Compound; Symmetry; Case; Theory; Remark; Result; experimental value
rock-salt GeSe; Fm-3m; at 2 GPa; r2SCAN+rVV10; -; volume 21.2 Å³ per atom; GeSe (Pnma) at ambient pressure: volume = 22.91 Å³/atom (diffraction)
C16H11ITe; P1, No. 1; -; r2SCAN+D4; -; calculated band gap 0.75 eV; -
Li-In compound Li7In; P-1, No. 2; -; hybrid DFT (HSE06); -; "density of states within about 0.2 eV of the Fermi level 0.291 states/eV per atom; shear modulus (Hill average) 9.17 GPa; Young's modulus (Hill average) 23.65 GPa; Poisson's ratio (Hill average) 0.290; longitudinal speed of sound in a polycrystal 4.187 km/s; transverse speed of sound in a polycrystal 2.277 km/s"; -
ordered Zn0.5Hg0.5S0.25Se0.75; P3m1, No. 156; -; B3PW91; -; calculated smallest direct gap 1.111 eV; -
Cu3AsS3Se; Cm, No. 8; -2.25% biaxial strain in (010), no Poisson relaxation; hybrid DFT (HSE06); doubtful; calculated smallest direct gap 0.832 eV; -
Y-Hf-Al compound YHf2Al4; I4/mmm, No. 139; +0.8% isotropic strain within the (001) plane; hybrid DFT (HSE06); -; calculated band gap 0.00 eV; -
sodium lithium tungsten oxide (NaLiWO4); I-4, No. 82; same cell size and shape as NaLiCrO4; hybrid DFT (HSE06); -; calculated smallest direct gap 6.947 eV; -
Sc-Sn compound Sc3Sn; Pm-3m, No. 221; -; rSCAN; -; "density of states within about 0.2 eV of the Fermi level 2.023 states/eV per atom; mean Fermi velocity 2.030 10⁵ m/s"; -
Zr4N2O5; I4cm, No. 108; -; DFT (r2SCAN); -; volume 12.0 Å³ per atom; -
BiY2FeO6; R3; -; r2SCAN+rVV10; not the ground state; "hole mass (harmonic mean over directions) 1.693 m_e; largest spin moment on one atom 4.005 μB"; -
ZnRhTe; F-43m; -; hybrid DFT (HSE06); doubtful: it includes the strain energy of another functional's geometry; formation energy -0.46 eV per atom; -
La6SiPb2; Amm2, No. 38; -; SevenNet-l3i5 (machine-learned potential); doubtful; "shear modulus (Hill average) 10.88 GPa; Young's modulus (Hill average) 30.05 GPa; Poisson's ratio (Hill average) 0.381; longitudinal speed of sound in a polycrystal 2.820 km/s; transverse speed of sound in a polycrystal 1.235 km/s; elastic Debye temperature 129.4 K"; -
fluorite-type PtSn2; -; -0.75% isotropic strain within the (111) plane; PET-OMat-S (machine-learned potential); -; "energy relative to the unstrained cell 0.170 meV/atom; mean in-plane stress, positive in tension -0.179 GPa"; -
W5AlN6; P3m1; -; DFT-PBEsol; doubtful: two programs disagree under PBEsol; formation energy -0.38 eV per atom; -
ordered In0.75Ga0.25Se0.75S0.25; R3m, No. 160; -; DFT (r2SCAN); -; calculated band gap 0.91 eV; -
cesium palladium fluoride (Cs2PdF6); Fm-3m, No. 225; -; DFT (r2SCAN); -; "Poisson's ratio (Hill average) 0.319; longitudinal speed of sound in a polycrystal 2.549 km/s; transverse speed of sound in a polycrystal 1.314 km/s; elastic Debye temperature 161.0 K"; -